Computed values

GGA-PBEsol predicts that AsCd [Pbca, orthorhombic] has a cell volume per atom of 23.2 Å³ per atom.
GGA-PBEsol predicts that orthorhombic LaInO3 [Pnma] has a cell volume per atom of 13.9 Å³ per atom. As measured, it has a volume of 13.97 Å³/atom (295 K, diffraction).